Calculated properties

SevenNet-l3i5 (machine-learned potential) predicts that trigonal PtLaSbO6 (#149) (remark: without LO-TO splitting) has a maximum zone-center phonon frequency (no LO-TO splitting) of 642 cm-1.
vdW-DF3-opt1 predicts that cubic Al2Co (#225) has an elastic constant C44 of 49.10 GPa, a Poisson's ratio (Voigt–Reuss–Hill average) of 0.314, a polycrystalline longitudinal elastic wave velocity v_l of 6.745 km/s, a transverse elastic wave velocity in the polycrystal of 3.511 km/s and a Θ_D (elastic) of 477.6 K.
PBEsol+DMFT gives hexagonal NiAgS2 (#194) (+2.25% biaxial strain in the (0001) plane, other dimensions held) a theoretical E_gap of 0.00 eV.
As measured, Cr2B3 (Cmcm) has a = 3.026, b = 18.115, c = 2.954 Å (diffraction, on the paper's own axes). As measured, unstrained Cr2B3 (orthorhombic, Cmcm) has a density of 5.6 g/cm³. r2SCAN gives orthorhombic Cr2B3 (#63) (-1% uniaxial strain along [010]) a lattice constant a of 2.921 Å, a b of 17.93 Å, a c of 2.942 Å, a theoretical density of 5.881 g cm⁻³, a mean nearest-neighbor separation of 1.901 Å and a shortest B nearest-neighbour distance of 1.696 Å.
PET-OMat-S (machine-learned potential) gives Ca4MgIn3 (R-3m) a VRH shear modulus G of 18.30 GPa, an aggregate Young's modulus Y (VRH) of 46.05 GPa, an elastic constant C11 of 68.90 GPa, an elastic constant C12 of 18.07 GPa, an elastic constant C13 of 8.24 GPa and an elastic constant C33 of 79.01 GPa.
r2SCAN predicts that monoclinic magnesium pyrophosphate (#14) (on the lattice of Fe2P2O7) has an effective mass of electrons of 0.46 m_e.
r2SCAN predicts that ScAl4N5 (Imm2) has a VRH shear modulus G of 98.91 GPa, an aggregate Young's modulus Y (VRH) of 253.8 GPa, a Poisson's ratio (Voigt–Reuss–Hill average) of 0.283, a polycrystalline longitudinal elastic wave velocity v_l of 9.928 km/s and a transverse elastic wave velocity in the polycrystal of 5.460 km/s.
r2SCAN predicts that rhombohedral CoBaC2O6 (#166) has a V/N of 12.2 Å³ per atom.
r2SCAN gives orthorhombic GaInMo2O8 (#44) (at 5 GPa) a longest Mo–X distance (X = first-shell neighbor) of 2.037 Å and a volumetric strain of -2.188 %.
PBEsol gives rhombohedral Ag3Na2RbP2 (#166) a lowest ω_opt(Γ) (< 0 if imaginary) of 55.74 cm-1.
PBEsol predicts that cubic PbTm3B (#221) has a theoretical density of 9.938 g cm⁻³, a mean nearest-neighbor separation of 2.679 Å, a lattice constant a of 4.948 Å and an average distance from the B site to its 6 nearest neighbors of 2.474 Å.
PBEsol gives tetragonal NiRb2F5 (#123) (spins alternating (110) planes) a V/N of 17.7 Å³ per atom.
PBEsol gives Ta5CoSi2 (P-4m2) an elastic constant C33 of 450.9 GPa, an elastic constant C44 of 51.81 GPa, a Poisson's ratio (Voigt–Reuss–Hill average) of 0.324, a polycrystalline longitudinal elastic wave velocity v_l of 4.897 km/s, a transverse elastic wave velocity in the polycrystal of 2.501 km/s and a Θ_D (elastic) of 335.4 K.
LDA gives tetragonal PtMn2Ti (#123) (spins 90° spiral) a theoretical E_gap of 0.00 eV.
PET-MAD-S 1.6 (machine-learned potential) gives trigonal AlAgBaF6 (#149) a bulk modulus B_0 of 58 GPa.
LDA predicts that rhombohedral Mo2Ti3C2N3 (#160) (at 4 GPa) has a mean density of states in a window of roughly ±0.2 eV centred on E_F of 0.433 states/eV per atom.